Simulation summary

beta-HPd by OFR2 -> ΔHf -0.08 eV atom⁻¹
marcasite-type CrSb2 by GGA-PBEsol (remark: in its own antiferromagnetic order) -> net magnetization 0.00 μB/atom [experiment: CrSb2 (I4/mcm): saturation moment per atom = 0.4 μB (saturation moment)]
dreyerite (BiO4V) by HSEsol -> theoretical E_gap 3.72 eV
ScAu (Pm-3m) by r2SCAN+rVV10 -> ΔHf -0.85 eV atom⁻¹ [experiment: formation enthalpy = -152 kJ/mol]
F3In (R-3c, rhombohedral) by r2SCAN+rVV10 -> atomic volume 14.0 Å³/atom [experiment: volume = 15.19 Å³/atom (diffraction)]
half-Heusler BiGdPd by BEEF-vdW (remark: in its own antiferromagnetic order) -> net magnetization 0.00 μB/atom
Re2C (P63/mmc) by rVV10 -> elastic stiffness coefficient c33 893 GPa, elastic stiffness coefficient c44 236 GPa, elastic stiffness coefficient c66 242 GPa
NaB15 (Imma) by HSE -> a 5.823 Å, cell length b 10.241 Å [experiment: a = 5.847, b = 10.298, c = 8.415 Å (diffraction, on the paper's own axes)]